Relaxed structures from a DFT study of interstitial Cr in ZnS (F-43m)

They can include metastable forms and reference structures, such as a clean host or a free molecule. Learned potentials proposed many of the starting structures, and made any amorphous part.

A periodic cell (CrS27Zn27, charge +1, net moment 5 μB), relaxed in HSE06:
55
Lattice="-8.0852 0 8.0852 0 8.0852 8.0852 -8.0852 8.0852 0" pbc="T T T"
Zn -5.387 2.713 2.818
Zn -8.13 5.456 2.759
Zn -10.718 8.041 2.759
S -4.016 4.063 4.072
S -6.715 6.741 4.054
S -9.421 9.447 4.053
Zn -10.71 5.46 5.339
Zn -8.125 8.045 5.347
Zn -8.066 2.707 5.412
Zn -5.386 5.394 5.412
Zn -13.463 8.106 5.412
Zn -10.776 10.784 5.409
S -4.02 6.73 6.739
S -6.769 9.401 6.708
S -9.438 12.147 6.736
S -6.726 4.045 6.753
S -9.418 6.742 6.759
S -12.116 9.438 6.753
Zn -10.662 2.713 8.094
Zn -8.066 5.394 8.094
Zn -13.463 5.516 8.096
Zn -5.38 7.991 8.099
Zn -16.153 8.105 8.096
Zn -10.775 8.103 8.092
Zn -13.469 10.787 8.097
Zn -8.186 10.793 8.099
Cr -5.369 10.789 8.09
Zn -10.779 13.479 8.102
S -14.815 9.436 9.444
S -12.119 12.127 9.438
S -9.419 14.83 9.431
S -9.406 4.061 9.461
S -6.738 6.73 9.461
S -12.103 6.76 9.462
S -9.436 9.427 9.46
S -3.991 9.399 9.491
S -6.767 12.174 9.482
Zn -10.765 5.407 10.797
Zn -13.471 8.107 10.786
Zn -8.083 8.09 10.796
Zn -16.15 10.787 10.786
Zn -10.778 10.798 10.784
Zn -13.459 13.476 10.782
S -9.427 6.745 12.14
S -12.101 9.425 12.127
S -9.417 12.117 12.141
S -14.826 12.151 12.128
S -12.134 14.83 12.141
S -6.741 9.423 12.15
Zn -13.461 10.796 13.374
Zn -8.086 5.407 13.48
Zn -10.768 8.092 13.484
S -9.414 9.427 14.824
S -12.077 12.182 14.789
S -14.827 14.837 14.819

A periodic cell (CrS27Zn27, net moment 4 μB), relaxed in HSE06 with forces of up to 0.18 eV/Å left:
55
Lattice="-8.0852 0 8.0852 0 8.0852 8.0852 -8.0852 8.0852 0" pbc="T T T"
Zn -8.091 10.755 2.685
S -4.046 4.028 4.024
S -6.738 6.733 4.03
S -9.435 9.408 4.029
Cr -5.396 2.205 5.378
Zn -5.396 5.416 5.377
Zn -8.089 8.077 5.383
Zn -10.655 10.829 5.388
Zn -5.393 10.767 5.381
S -6.748 4.026 6.726
S -9.437 6.714 6.724
S -4.046 6.732 6.722
S -6.745 9.414 6.728
S -9.397 12.174 6.754
S -11.896 9.666 6.957
Zn -8.108 5.39 8.088
Zn -2.693 5.411 8.083
Zn -10.755 8.038 8.102
Zn -5.399 8.075 8.07
Zn -8.096 10.771 8.079
Zn -2.702 10.755 8.069
Zn -13.466 10.824 8.2
S -9.436 4.009 9.416
S -12.132 6.708 9.418
S -6.739 6.71 9.417
S -14.827 9.416 9.427
S -9.432 9.413 9.418
S -4.044 9.407 9.414
S -6.771 12.175 9.38
S -9.435 14.858 9.408
S -12.106 12.166 9.46
Zn -5.41 10.822 10.633
Zn -10.767 5.387 10.747
Zn -8.125 8.028 10.734
Zn -13.472 8.077 10.764
Zn -2.723 8.072 10.789
Zn -10.776 10.767 10.757
Zn -13.489 13.453 10.775
Zn -8.103 13.507 10.751
S -6.977 9.659 11.876
S -9.439 6.706 12.119
S -12.133 9.419 12.109
S -14.824 12.09 12.106
S -9.475 12.172 12.081
S -12.103 14.727 12.082
Zn -8.223 10.821 13.442
Zn -16.161 13.447 13.448
Zn -13.474 15.993 13.443
Zn -10.789 8.078 13.451
Zn -10.793 13.457 13.469
S -9.444 9.408 14.81
S -12.124 12.101 14.813
S -14.852 14.733 14.821
Zn -8.054 8.076 16.123
Zn -13.473 13.458 16.14

A periodic cell (CrS27Zn27, charge +4, net moment 2 μB), relaxed in HSE06 with forces of up to 0.19 eV/Å left:
55
Lattice="-8.0852 0 8.0852 0 8.0852 8.0852 -8.0852 8.0852 0" pbc="T T T"
Zn -0.171 0.158 0.16
Zn -2.556 2.547 0.166
Zn -5.401 5.409 0.291
Zn -0.179 2.539 2.545
Zn -2.56 0.157 2.556
Zn -5.402 2.739 2.731
Zn -8.071 5.398 2.741
Zn -2.746 5.394 2.739
Zn -5.409 8.065 2.748
S -4.067 4.05 4.058
S -6.743 6.726 4.059
S -9.447 9.433 4.102
Zn -5.406 0.312 5.402
Zn -8.074 2.739 5.401
Zn -2.744 2.743 5.401
Zn -10.515 5.411 5.407
Zn -5.404 5.398 5.404
Zn -0.299 5.409 5.397
Zn -8.059 8.058 5.396
Zn -2.75 8.061 5.397
Zn -5.408 10.525 5.4
S -6.748 4.048 6.739
S -4.062 6.736 6.743
S -9.414 6.782 6.789
S -6.783 9.414 6.777
S -12.106 9.469 6.79
S -9.465 12.1 6.779
Zn -5.408 2.744 8.067
Zn -8.064 5.393 8.06
Zn -2.748 5.393 8.059
Zn -10.776 8.114 8.115
Zn -5.406 8.06 8.056
Zn -8.107 10.778 8.108
S -9.446 4.09 9.442
S -6.794 6.782 9.415
S -14.794 9.434 9.445
S -9.448 9.448 9.437
S -4.1 9.429 9.438
S -12.114 12.102 9.427
S -9.452 14.778 9.441
S -12.108 6.782 9.477
S -6.779 12.109 9.466
Zn -5.412 5.408 10.508
Zn -8.12 8.122 10.765
Zn -10.78 10.777 10.776
S -9.474 6.781 12.094
S -12.113 9.421 12.11
S -6.788 9.469 12.1
S -9.432 12.104 12.113
S -14.738 12.234 12.238
S -12.228 14.745 12.222
Cr -13.493 13.51 13.486
S -12.241 12.231 14.731
S -9.456 9.434 14.789
S -14.756 14.75 14.753

A periodic cell (CrS27Zn27, charge +4, net moment 4 μB), relaxed in HSE06:
55
Lattice="-8.0852 0 8.0852 0 8.0852 8.0852 -8.0852 8.0852 0" pbc="T T T"
Zn -5.43 5.423 0.012
Zn -2.662 0.008 2.666
Zn -5.386 2.711 2.704
Zn -8.072 5.426 2.659
Zn -2.705 5.404 2.707
Zn -8.083 10.756 2.678
S -4.04 4.027 4.044
S -6.728 6.723 4.04
S -9.442 9.432 4.044
Zn -8.088 8.088 5.331
Zn -5.419 0.006 5.421
Zn -8.083 2.673 5.411
Zn -2.702 2.71 5.39
Zn -5.38 5.4 5.382
Zn -0.008 5.424 5.432
Zn -10.592 5.571 5.573
Zn -5.585 10.596 5.585
S -6.728 4.027 6.731
S -4.036 6.723 6.731
S -12.129 9.427 6.734
S -9.439 12.121 6.734
S -9.337 6.817 6.837
S -6.831 9.323 6.835
Zn -8.085 0.006 8.086
Zn -8.09 5.327 8.089
Zn -2.654 5.427 8.074
Zn -10.845 8.086 8.089
Zn -5.326 8.089 8.089
Zn -13.496 10.757 8.085
Zn -8.086 10.84 8.088
Zn -2.678 10.759 8.084
S -6.837 6.819 9.336
S -9.339 9.324 9.341
S -9.445 4.022 9.449
S -12.139 6.723 9.445
S -14.823 9.429 9.432
S -4.04 9.431 9.446
S -6.731 12.121 9.444
S -9.427 14.822 9.432
S -12.119 12.118 9.587
Zn -5.568 5.58 10.591
Zn -10.583 10.6 10.591
Zn -13.503 8.094 10.758
Zn -8.088 8.088 10.845
S -9.441 6.723 12.141
S -6.731 9.426 12.132
S -12.128 9.582 12.129
S -14.667 12.121 12.138
Cr -12.132 12.12 12.127
S -9.581 12.119 12.123
S -12.127 14.658 12.132
Zn -10.757 8.097 13.502
S -12.137 12.121 14.672
S -9.43 9.43 14.826
S -14.824 14.824 14.828

A periodic cell (CrS27Zn27, charge +4, net moment 2 μB), relaxed in DD-RSH-CAM with forces of up to 0.18 eV/Å left:
55
Lattice="-8.0852 0 8.0852 0 8.0852 8.0852 -8.0852 8.0852 0" pbc="T T T"
Zn -0.164 0.152 0.154
Zn -2.569 2.561 0.153
Zn -5.398 5.407 0.3
Zn -2.567 0.151 2.562
Zn -0.168 2.553 2.556
Zn -5.402 2.738 2.73
Zn -8.07 5.394 2.742
Zn -2.746 5.394 2.738
Zn -5.407 8.065 2.748
S -4.067 4.05 4.058
S -6.743 6.728 4.059
S -9.446 9.434 4.104
Zn -5.406 0.32 5.403
Zn -8.075 2.738 5.4
Zn -2.743 2.741 5.402
Zn -10.506 5.408 5.41
Zn -5.405 5.397 5.404
Zn -0.309 5.407 5.395
Zn -8.058 8.058 5.398
Zn -2.75 8.061 5.395
Zn -5.407 10.519 5.4
S -6.748 4.048 6.74
S -4.062 6.736 6.743
S -9.412 6.787 6.794
S -6.786 9.414 6.781
S -12.101 9.471 6.795
S -9.466 12.095 6.784
Zn -5.408 2.742 8.068
Zn -8.065 5.393 8.061
Zn -2.749 5.39 8.059
Zn -10.773 8.116 8.118
Zn -5.407 8.06 8.056
Zn -8.108 10.774 8.11
S -9.447 4.092 9.442
S -6.799 6.787 9.413
S -14.793 9.435 9.446
S -4.102 9.431 9.436
S -9.448 9.45 9.437
S -12.11 12.098 9.426
S -9.452 14.774 9.441
S -12.102 6.788 9.478
S -6.784 12.104 9.467
Zn -5.415 5.406 10.499
Zn -8.123 8.123 10.762
Zn -10.779 10.773 10.775
S -9.476 6.787 12.088
S -12.11 9.421 12.106
S -6.793 9.471 12.095
S -9.432 12.1 12.109
S -14.742 12.232 12.235
S -12.222 14.746 12.218
Cr -13.493 13.51 13.485
S -12.237 12.229 14.735
S -9.457 9.436 14.787
S -14.761 14.75 14.758

A periodic cell (CrS27Zn27, charge +3, net moment 3 μB), relaxed in DD-RSH-CAM:
55
Lattice="-8.0852 0 8.0852 0 8.0852 8.0852 -8.0852 8.0852 0" pbc="T T T"
Zn -2.701 2.708 0.013
Zn -2.702 0.041 2.686
Zn -5.373 2.708 2.687
Zn -5.575 7.917 2.898
S -4.032 4.055 4.034
S -9.434 9.455 4.041
S -6.825 6.652 4.147
Zn -2.657 2.755 5.384
Zn -5.306 5.412 5.394
Zn -8.075 8.176 5.391
S -6.839 4.165 6.63
S -9.325 6.653 6.639
S -6.723 9.458 6.749
S -9.422 12.154 6.736
S -4.035 6.769 6.75
S -12.119 9.455 6.903
Zn -5.594 2.922 7.91
Zn -10.578 7.922 7.879
Zn -2.655 5.429 8.053
Zn -5.372 8.126 8.098
Zn -8.065 10.845 8.054
Zn -8.079 5.415 8.159
S -9.435 4.055 9.436
S -6.723 6.769 9.434
S -12.118 6.921 9.434
S -14.66 9.448 9.445
Cr -12.117 9.457 9.434
S -9.588 9.455 9.428
S -4.037 9.455 9.436
S -12.122 11.995 9.437
S -6.72 12.142 9.435
S -9.437 14.853 9.438
Zn -8.078 13.503 10.712
Zn -8.094 2.756 10.819
Zn -10.746 5.413 10.808
Zn -5.423 5.433 10.82
Zn -8.079 8.084 10.807
Zn -10.582 11.014 10.977
S -12.125 9.456 11.971
S -9.427 6.761 12.131
S -6.725 9.449 12.12
S -14.821 12.153 12.135
S -12.123 14.856 12.123
S -9.317 12.251 12.24
Zn -8.08 5.423 13.477
Zn -10.75 8.086 13.48
Zn -5.414 8.085 13.474
Zn -8.08 10.725 13.477
Zn -13.503 10.845 13.492
Zn -10.846 13.502 13.477
S -9.435 9.45 14.835
S -12.123 12.144 14.837
S -14.818 14.846 14.826
Zn -8.087 8.082 16.146
Zn -13.498 13.499 16.146

A periodic cell (CrS27Zn27, charge +2, net moment 4 μB), relaxed in DD-RSH-CAM:
55
Lattice="-8.0852 0 8.0852 0 8.0852 8.0852 -8.0852 8.0852 0" pbc="T T T"
Zn -8.071 8.077 0.013
Zn -2.65 0.083 2.679
Zn -5.38 2.715 2.709
Zn -2.674 5.35 2.707
Zn -5.404 7.987 2.68
S -4.027 4.029 4.057
S -6.747 6.674 4.058
S -9.391 9.468 4.06
Zn -8.072 8.073 5.338
Zn -5.407 0.082 5.431
Zn -5.383 5.351 5.404
Zn -2.65 7.986 5.432
Zn -10.762 10.8 5.403
Zn -10.652 5.645 5.528
Zn -5.496 10.51 5.535
S -6.733 4.006 6.754
S -4.034 6.672 6.771
S -9.332 6.81 6.838
S -6.801 9.323 6.834
S -12.107 9.467 6.772
S -9.408 12.127 6.755
Zn -10.744 2.686 8.063
Zn -8.072 5.317 8.098
Zn -10.833 8.073 8.097
Zn -5.306 8.072 8.1
Zn -13.485 10.769 8.132
Zn -8.07 10.817 8.099
Zn -10.736 13.469 8.125
Zn -5.404 13.471 8.071
S -9.407 4.005 9.443
S -12.106 6.673 9.428
S -6.811 6.812 9.358
S -9.337 9.323 9.367
S -4.034 9.469 9.425
S -6.731 12.129 9.443
S -14.794 9.391 9.456
S -9.434 14.836 9.457
S -12.105 12.113 9.582
Zn -5.492 5.641 10.665
Zn -10.646 10.511 10.661
Zn -16.109 10.769 10.773
Zn -8.108 13.472 10.763
Zn -8.07 8.072 10.862
S -9.392 6.671 12.14
S -12.111 9.347 12.142
S -6.75 9.469 12.138
Cr -12.113 12.107 12.141
S -9.569 12.115 12.131
S -12.114 14.878 12.139
S -14.657 12.112 12.152
Zn -8.12 10.772 13.507
Zn -16.117 13.47 13.519
S -12.12 12.115 14.7
S -9.432 9.393 14.826
S -14.792 14.836 14.826

A periodic cell (CrS27Zn27, charge +1, net moment 5 μB), relaxed in DD-RSH-CAM:
55
Lattice="-8.0852 0 8.0852 0 8.0852 8.0852 -8.0852 8.0852 0" pbc="T T T"
Zn -5.386 2.712 2.822
Zn -8.128 5.454 2.758
Zn -10.718 8.042 2.759
S -4.014 4.066 4.073
S -6.715 6.742 4.054
S -9.421 9.449 4.053
Zn -10.711 5.458 5.341
Zn -8.124 8.045 5.348
Zn -8.067 2.706 5.412
Zn -5.386 5.394 5.412
Zn -13.463 8.105 5.412
Zn -10.776 10.783 5.41
S -4.018 6.73 6.737
S -6.77 9.4 6.705
S -9.44 12.15 6.734
S -6.726 4.045 6.753
S -9.418 6.743 6.76
S -12.117 9.439 6.753
Zn -10.657 2.713 8.095
Zn -8.065 5.394 8.094
Zn -13.463 5.52 8.096
Zn -5.38 7.986 8.1
Zn -16.154 8.104 8.097
Zn -10.775 8.103 8.092
Zn -13.468 10.786 8.097
Zn -8.19 10.793 8.098
Cr -5.37 10.789 8.09
Zn -10.779 13.479 8.102
S -14.815 9.437 9.444
S -12.12 12.128 9.438
S -9.42 14.831 9.429
S -9.405 4.064 9.464
S -6.741 6.729 9.463
S -12.101 6.762 9.464
S -9.437 9.425 9.462
S -3.988 9.398 9.493
S -6.768 12.177 9.483
Zn -10.764 5.407 10.798
Zn -13.471 8.106 10.786
Zn -8.084 8.088 10.798
Zn -16.15 10.786 10.786
Zn -10.778 10.797 10.784
Zn -13.458 13.476 10.782
S -9.427 6.746 12.14
S -12.099 9.424 12.126
S -9.417 12.117 12.141
S -14.829 12.154 12.126
S -12.135 14.831 12.141
S -6.744 9.421 12.152
Zn -13.461 10.796 13.369
Zn -8.087 5.407 13.479
Zn -10.767 8.09 13.483
S -9.413 9.425 14.821
S -12.075 12.185 14.787
S -14.83 14.84 14.816

A periodic cell (CrS27Zn27, net moment 4 μB), relaxed in DD-RSH-CAM with forces of up to 0.13 eV/Å left:
55
Lattice="-8.0852 0 8.0852 0 8.0852 8.0852 -8.0852 8.0852 0" pbc="T T T"
Zn -8.092 10.742 2.677
S -4.041 4.029 4.022
S -6.747 6.732 4.025
S -9.434 9.408 4.029
Cr -5.395 2.215 5.381
Zn -5.396 5.422 5.374
Zn -8.086 8.079 5.384
Zn -2.702 8.071 5.368
Zn -10.643 10.831 5.39
Zn -5.393 10.761 5.374
S -6.75 4.031 6.73
S -9.436 6.711 6.715
S -4.046 6.728 6.728
S -6.747 9.426 6.732
S -9.388 12.176 6.751
S -11.883 9.679 6.977
Zn -8.11 5.393 8.088
Zn -2.681 5.412 8.085
Zn -10.753 8.03 8.1
Zn -5.404 8.075 8.068
Zn -2.696 10.746 8.074
Zn -8.103 10.769 8.087
Zn -13.468 10.832 8.215
S -9.436 4.012 9.42
S -12.139 6.714 9.418
S -6.734 6.706 9.418
S -14.826 9.405 9.419
S -9.436 9.402 9.421
S -4.05 9.409 9.413
S -6.765 12.18 9.369
S -9.434 14.867 9.416
S -12.103 12.179 9.462
Zn -5.41 10.828 10.624
Zn -10.771 5.392 10.745
Zn -8.122 8.022 10.733
Zn -8.105 13.498 10.746
Zn -13.472 8.078 10.77
Zn -2.73 8.075 10.793
Zn -10.771 10.771 10.751
Zn -13.497 13.445 10.782
S -6.992 9.67 11.865
S -9.439 6.706 12.118
S -12.12 9.421 12.107
S -14.838 12.083 12.106
S -9.483 12.181 12.084
S -12.097 14.719 12.074
Zn -8.234 10.831 13.443
Zn -16.158 13.451 13.446
Zn -13.468 15.979 13.446
Zn -10.803 13.451 13.476
S -9.442 9.41 14.804
S -12.124 12.084 14.817
S -14.853 14.732 14.827
Zn -8.057 8.073 16.117
Zn -13.465 13.457 16.133

A periodic cell (CrS27Zn27, charge +4, net moment 4 μB), relaxed in DD-RSH-CAM:
55
Lattice="-8.0852 0 8.0852 0 8.0852 8.0852 -8.0852 8.0852 0" pbc="T T T"
Zn -5.428 5.422 0.01
Zn -2.664 0.003 2.669
Zn -5.389 2.708 2.698
Zn -8.074 5.423 2.658
Zn -2.706 5.406 2.707
Zn -8.08 10.759 2.683
S -4.044 4.022 4.047
S -6.727 6.724 4.038
S -9.44 9.432 4.043
Zn -8.087 8.086 5.327
Zn -2.696 2.707 5.392
Zn -5.382 5.408 5.384
Zn -0.007 5.422 5.429
Zn -13.502 8.084 5.42
Zn -10.583 5.58 5.584
Zn -5.593 10.585 5.594
S -6.725 4.022 6.728
S -4.034 6.724 6.731
S -12.131 9.432 6.73
S -9.438 12.122 6.733
S -9.329 6.826 6.848
S -6.838 9.315 6.843
Zn -8.085 0.004 8.087
Zn -8.087 5.323 8.087
Zn -2.655 5.423 8.078
Zn -10.852 8.087 8.087
Zn -5.322 8.088 8.088
Zn -13.491 10.758 8.093
Zn -8.086 10.841 8.088
Zn -2.683 10.761 8.08
S -6.846 6.828 9.328
S -9.333 9.314 9.335
S -9.445 4.023 9.448
S -12.136 6.722 9.447
S -14.827 9.431 9.432
S -4.039 9.43 9.444
S -6.731 12.121 9.442
S -9.428 14.824 9.431
S -12.115 12.122 9.592
Zn -5.58 5.587 10.584
Zn -10.575 10.587 10.581
Zn -13.502 8.096 10.756
Zn -8.086 8.088 10.852
S -9.444 6.723 12.139
S -6.728 9.43 12.135
S -12.129 9.586 12.128
S -14.664 12.122 12.14
Cr -12.131 12.118 12.129
S -9.587 12.124 12.119
S -12.125 14.656 12.13
Zn -10.756 8.1 13.501
Zn -8.091 10.76 13.492
S -12.14 12.124 14.669
S -9.429 9.431 14.83
S -14.827 14.824 14.83

A periodic cell (CrS27Zn27, charge +1, net moment 5 μB), relaxed in HSE06:
55
Lattice="-8.0852 0 8.0852 0 8.0852 8.0852 -8.0852 8.0852 0" pbc="T T T"
Zn -2.702 2.689 0.121
Zn -5.454 5.429 0.061
Zn -8.046 8.022 0.064
Zn -5.389 2.692 2.715
Zn -8.046 5.434 2.656
Zn -2.712 5.38 2.709
Zn -5.459 8.021 2.654
Zn -10.787 8.088 2.716
Zn -8.099 10.764 2.712
S -4.047 4.034 4.054
S -6.749 6.723 4.071
S -9.446 9.428 4.057
Zn -7.99 2.688 5.401
Zn -5.391 5.375 5.397
Zn -10.79 5.494 5.404
Zn -2.704 7.971 5.397
Zn -13.475 8.089 5.403
Zn -8.104 8.088 5.395
Zn -10.796 10.772 5.403
Zn -5.513 10.773 5.402
Zn -8.1 13.461 5.412
S -9.448 12.114 6.747
S -6.739 4.047 6.76
S -9.425 6.738 6.762
S -4.063 6.719 6.758
S -12.137 9.421 6.756
S -6.756 9.405 6.762
Zn -8.092 5.387 8.105
Zn -10.792 8.083 8.09
Zn -5.402 8.073 8.104
Zn -13.479 10.773 8.087
Zn -8.099 10.779 8.085
Zn -10.788 13.463 8.086
S -12.134 6.728 9.44
S -6.75 6.728 9.448
S -14.829 9.429 9.438
S -9.428 9.414 9.429
S -12.146 12.128 9.432
S -6.748 12.102 9.449
S -9.459 14.811 9.447
S -9.429 4.042 9.463
S -4.061 9.412 9.456
Zn -10.791 10.768 10.684
Zn -5.403 5.386 10.786
Zn -8.096 8.075 10.789
S -9.428 6.707 12.13
S -12.186 9.381 12.098
S -6.737 9.411 12.127
S -14.847 12.131 12.126
S -9.406 12.159 12.103
S -12.15 14.822 12.127
Cr -10.798 10.769 13.483
S -14.827 14.817 14.824
S -9.402 9.384 14.878
S -12.174 12.158 14.873

A periodic cell (CrS27Zn27, charge +1, net moment 5 μB), relaxed in DD-RSH-CAM:
55
Lattice="-8.0852 0 8.0852 0 8.0852 8.0852 -8.0852 8.0852 0" pbc="T T T"
Zn -2.702 2.689 0.124
Zn -5.451 5.427 0.058
Zn -8.048 8.024 0.062
Zn -5.39 2.693 2.714
Zn -8.049 5.431 2.659
Zn -2.713 5.38 2.709
Zn -5.457 8.024 2.656
Zn -10.786 8.087 2.716
Zn -8.099 10.764 2.712
S -4.048 4.034 4.054
S -6.749 6.723 4.07
S -9.446 9.428 4.057
Zn -7.987 2.688 5.401
Zn -5.392 5.375 5.397
Zn -10.79 5.497 5.404
Zn -2.704 7.968 5.398
Zn -13.476 8.088 5.404
Zn -8.103 8.087 5.395
Zn -10.796 10.773 5.403
Zn -5.516 10.773 5.402
Zn -8.099 13.461 5.412
S -9.447 12.114 6.748
S -6.738 4.047 6.761
S -9.425 6.739 6.763
S -4.064 6.718 6.758
S -12.136 9.421 6.755
S -6.757 9.405 6.762
Zn -8.092 5.387 8.105
Zn -10.793 8.082 8.091
Zn -5.402 8.073 8.104
Zn -13.48 10.771 8.087
Zn -8.099 10.779 8.086
Zn -10.787 13.463 8.087
S -12.134 6.728 9.44
S -6.749 6.728 9.448
S -14.83 9.43 9.439
S -9.428 9.413 9.429
S -12.147 12.129 9.431
S -6.748 12.104 9.449
S -9.458 14.811 9.447
S -9.428 4.043 9.463
S -4.061 9.411 9.456
Zn -10.791 10.769 10.681
Zn -5.403 5.386 10.786
Zn -8.095 8.075 10.789
S -9.428 6.708 12.129
S -12.187 9.38 12.097
S -6.737 9.411 12.126
S -14.848 12.132 12.125
S -9.406 12.159 12.102
S -12.15 14.823 12.126
Cr -10.797 10.768 13.484
S -14.827 14.817 14.824
S -9.401 9.382 14.879
S -12.175 12.157 14.873
